crystal & space group & system & functional & remark & volume [Å³/atom] & lab value \\
\hline
ZnSnO3 & Pca21 & - & MACE-MPA-0 (machine-learned potential) & - & 12 & - \\
orthorhombic SiSe2 & - & - & LDA & doubtful: it relaxed to a cell whose proportions differ from the given one's by over 8% & 25 & volume = 28.25 Å³/atom (diffraction) \\
In3GaN4 & P63mc & -1% biaxial strain in the (10-10) plane & GFN1-xTB (tight binding) & - & 16 & - \\
HfZrNb2N4 & Pmm2 & +1% biaxial strain in the (001) plane & r²SCAN & - & 11 & - \\
ScIn3O6 & R3, #146 & -2% uniaxial deformation along [11-20] & LDA & - & 12 & - \\
InGaSbAs & R3m, #160 & - & PBEsol & - & 28 & - \\
YGaN2 & P4/mmm, #123 & - & r²SCAN & - & 13 & - \\
Pb2ZrSnO6 & I4mm, #107 & - & PBE & - & 15 & - \\
antiperovskite Mn3GaC & Pm-3m & - & PBE & - & 11 & volume = 11.83 Å³/atom (diffraction) \\
MnTe & P63/mmc & - & MACE-MPA-0 (machine-learned potential) & - & 24 & volume = 24.89 Å³/atom (diffraction) \\
NbRuCuAl & Pmmm, #47 & - & PBEsol & - & 14 & - \\
tetragonal PbTiO3 & P4mm & +1.6% uniaxial strain along [001] & PW91 & - & 14 & unstrained PbTiO3 (P4mm): volume = 12.67 Å³/atom (158 K, diffraction) \\
15R-SiC & - & - & PBEsol & - & 10 & SiC (P3m1): volume = 10.34 Å³/atom (diffraction) \\
In3Ga2AlAs6 & P3m1 & - & r²SCAN & - & 26 & - \\
GaAl5P3As3 & P3m1, #156 & +1% isotropic strain within the (0001) plane & LDA & - & 21 & - \\
LiHgSnSb2 & P-4m2 & - & PET-OMat-S (machine-learned potential) & - & 32 & - \\
CdZn3SeTe3 & P3m1, #156 & - & MACE-MPA-0 (machine-learned potential) & - & 30 & - \\
InBSb2 & P3m1, #156 & - & PBE+D3(BJ) & - & 26 & - \\
α-CaF2 & - & - & PET-MAD-S 1.6 (machine-learned potential) & - & 14 & volume = 13.59 Å³/atom (298 K, diffraction) \\
ZrO2 & P42/nmc, #137 & -1% isotropic strain within the (001) plane & rigid-ion Morse (force field) & doubtful & 11 & unstrained ZrO2 (P42/nmc): volume = 11.16 Å³/atom (diffraction) \\
Si & Pm-3m, #221 & -1% isotropic strain within the (111) plane & GFN1-xTB (tight binding) & - & 17 & unstrained Si (Fd-3m): volume = 20.02 Å³/atom (diffraction) \\
antiperovskite MgCNi3 & - & P = 3 GPa & SevenNet-0 (machine-learned potential) & - & 11 & - \\
InB5N5P & Cm, #8 & - & PBE+D3(BJ) & - & 13 & - \\
SrCo2ZrO6 & P4/mmm & - & PBEsol & - & 10 & - \\